* AlCu2Ti (space group P4/mmm): LDA mean density of states in a window of roughly ±0.2 eV centred on EF 0.818 states/eV per atom, average Fermi velocity 3.343 10⁵ m/s
* FrBa2F5 (space group I4/mmm): HSE06 computed Eg^dir 7.366 eV
* AgAlHfNi (space group P63mc): HSE06 formation enthalpy -0.32 eV atom⁻¹
* LiZrRhSn (space group F-43m), -2.25% biaxial strain in the (001) plane: SevenNet-l3i5 (machine-learned potential) elastic strain energy 2.225 meV atom⁻¹, mean biaxial stress (tension positive) -0.883 GPa
* Cu2TeBr6 (space group R-3): r2SCAN+D3(BJ) volume per atom 28.0 Å3/atom
* CoFe5 (space group Cmmm): r2SCAN mean density of states in a window of roughly ±0.2 eV centred on EF 0.508 states/eV per atom, spin polarisation near the Fermi level -53.31 %, max. atomic spin moment ms 2.821 μB
* Bi2O2Se (space group I4/mmm): AM05 volume per atom 18.3 Å3/atom [experiment: volume 18.49 Å³/atom (diffraction)]
* Cu2InRh (space group I-4m2), at the lattice parameters of RhZn2In: HSE06 computed electronic band gap 0.00 eV
* ordered Mg0.25Cd0.25Zn0.5Te (space group Amm2): HSE06 computed Eg^dir 2.095 eV
* ordered Sc2S2Te0.5Se0.5 (space group C2/m): HSE06 computed Eg^dir 2.217 eV
* Se2Ta (space group R-3m): rVV10 lowest optical phonon frequency at Γ (imaginary shown as negative) 136.0 cm⁻¹
* AuBa2Si (space group R3m): LDA mean density of states in a window of roughly ±0.2 eV centred on EF 0.689 states/eV per atom, average Fermi velocity 3.525 10⁵ m/s
* Ag2Ca3Mg (space group P4/mmm): BEEF-vdW mean density of states in a window of roughly ±0.4 eV centred on EF 0.761 states/eV per atom
* RuPt (space group Pmma), on the lattice of RuRh: HSE06 mean density of states in a window of roughly ±0.2 eV centred on EF 0.991 states/eV per atom, average Fermi velocity 3.909 10⁵ m/s
* Cu2As (space group Fm-3m): r2SCAN (remark: doubtful: two programs disagree under PBEsol) average linear thermal expansion coefficient at 300 K 16.38 ppm/K, Grüneisen γ(300 K) 2.065
* CdH5Rb3 (space group I4/mcm), biaxially strained by +1.6% in the (001) plane: PBEsol elastic strain energy 0.783 meV atom⁻¹, mean biaxial stress (tension positive) 0.371 GPa
* CSi2Sn5 (space group P3m1): HSE06 (remark: without LO-TO splitting) highest optical phonon frequency at Γ 704 cm⁻¹
* CsLaTe2 (space group R3m), uniaxially strained by +1.2% along [11-20]: HSE06 computed electronic band gap 2.35 eV
* MgN2W (space group P63mc): PBEsol formation enthalpy -0.72 eV atom⁻¹
* BeCd3Te4 (space group Cm): r2SCAN+D4+SOC (remark: doubtful: it includes the strain energy of another functional's geometry) formation enthalpy -0.48 eV atom⁻¹
* InO2Rb (space group R-3m), uniaxially strained by +3% along [0001]: BEEF-vdW elastic strain energy 5.944 meV atom⁻¹, stress along the uniaxial loading direction (positive for tension) 4.044 GPa
* ordered BaSe0.25Te0.75 (space group Cmmm), ε_biax = +1.6% in the (001) plane, all other strains zero: SevenNet-0 (machine-learned potential) elastic strain energy 2.869 meV atom⁻¹, mean biaxial stress (tension positive) 0.540 GPa
* Ge2Pd2Y (space group I4/mmm), uniaxially strained by +0.5% along [100]: r2SCAN (remark: without LO-TO splitting) highest optical phonon frequency at Γ 260 cm⁻¹
* AgCuSnTe4Zn (space group I-4), at the lattice parameters of AgCuZnGeTe4: HISS computed Eg^dir 0.790 eV
* As2CaSr2 (space group P-3m1): r2SCAN volume per atom 31.1 Å3/atom
* CaS3Sn2 (space group I4/mmm), +1.5% axial strain along [100] at fixed cross-section: r2SCAN elastic strain energy 1.459 meV atom⁻¹, stress along the uniaxial loading direction (positive for tension) 1.528 GPa
* GeN2OSi (space group P21): PBEsol formation enthalpy -1.17 eV atom⁻¹
* Be2SSe (space group P-4m2), at 4 GPa: HSE12s computed electronic band gap 3.29 eV
* IrPt4 (space group I4/m), uniaxially strained by +2% along [110]: MACE-MPA-0 (machine-learned potential) volume per atom 15.4 Å3/atom
* ordered Ga0.5Al0.5As0.5Sb0.5 (space group Pmm2), biaxially strained by -2.4% in the (001) plane: MACE-MPA-0 (machine-learned potential) elastic strain energy 7.103 meV atom⁻¹, mean biaxial stress (tension positive) -1.809 GPa
* CuF5Rb2 (space group P4/mmm): PBEsol+D3(BJ) (remark: not the ground state; doubtful: it includes the strain energy of another functional's geometry) formation enthalpy -2.15 eV atom⁻¹
* LiO2Sc (space group I-42d): PBEsol static relative permittivity 8.1